Calculated properties

crystal & symmetry & case & theory & remark & result & experimental value \\
\hline
Mg6Sb3As & Cm & - & PET-OMAD-S (machine-learned potential) & - & heat of formation -0.4 eV/atom & - \\
PtS & P42/mmc & uniaxial [001] strain of +1.5% & PET-OMAD-S (machine-learned potential) & - & cell volume per atom 18 Å³/atom & unstrained PtS (P42/mmc): volume 18.36 Å³/atom (diffraction) \\
zinc-blende InP & - & under uniaxial strain of +2.4% in the [110] direction, other dimensions fixed & PBE+D3 & - & electron band mass 0.04 m₀ & unstrained InP (F-43m): electron mass 0.078 m_e (Γ valley) \\
BAl2P2As & I-4m2 & - & PET-OMAD-S (machine-learned potential) & without LO-TO splitting & ω_max(Γ) 629 1/cm & - \\
L12 Ag3In & - & under 2.5 GPa pressure & GGA-PBEsol & without LO-TO splitting & ω_max(Γ) 167 1/cm & - \\
InB2P2As & P3m1 & - & PET-OMat-S (machine-learned potential) & - & cell volume per atom 16 Å³/atom & - \\
In3BP4 & P-43m & - & GGA-PBEsol & - & cell volume per atom 21 Å³/atom & - \\
Ba2N & R-3m & [11-20]–[0001] shear strain: +6.75% & r²SCAN & - & mean density of states in a window of roughly ±0.2 eV centred on E_F 0.568 states/eV per atom; Fermi-surface average of v_F 2.971 10⁵ m/s; direction-averaged Drude plasma frequency 2.180 eV; bulk resistivity × MFP, directional mean 33.95 10⁻¹⁶ Ω m² & - \\
Li4SeS & R-3m & superlattice with a 1 + 1 repeat & PET-OMat-S (machine-learned potential) & - & bulk modulus K 38 GPa & - \\
body-centered cubic W & - & -1% biaxial strain parallel to (001) & GGA-PBEsol & - & mean density of states in a window of roughly ±0.2 eV centred on E_F 0.454 states/eV per atom; Fermi-surface average of v_F 8.372 10⁵ m/s; direction-averaged Drude plasma frequency 7.932 eV; ab-plane unscreened plasma frequency 7.973 eV; c-axis Drude plasma frequency 7.848 eV; bulk resistivity × MFP, directional mean 7.713 10⁻¹⁶ Ω m² & W (Im-3m): product of resistivity and mean free path 10.1 10⁻¹⁶ Ω m² (film, by Fuchs' model, Fuchs-Sondheimer fit of resistivity against thickness); unstrained W (Im-3m): plasma energy 6.4 eV, plasma energy 7 eV (infrared surface-wave interferometry) \\
ZrPtGe & F-43m & +2% biaxial strain parallel to (111) & PBEsol on HSE06 bands + spin-orbit coupling & - & direction-averaged μ_e at 300 K 57.61 cm²/(V s); directionally averaged electron mobility in the plane of the applied strain at T = 300 K 61.20 cm²/(V s); electron mobility perpendicular to the strained plane at 300 K 50.43 cm²/(V s); hole mobility μ_h at 300 K (averaged over directions) 333.8 cm²/(V s); average hole drift mobility in the plane of strain at 300 K 215.9 cm²/(V s); μ_h (300 K, perpendicular to the strained plane) 569.7 cm²/(V s) & - \\
AlBN2 & R3m & - & GGA-PBEsol & doubtful & c-axis lattice thermal conductivity at 300 K 39.48 W/mK & - \\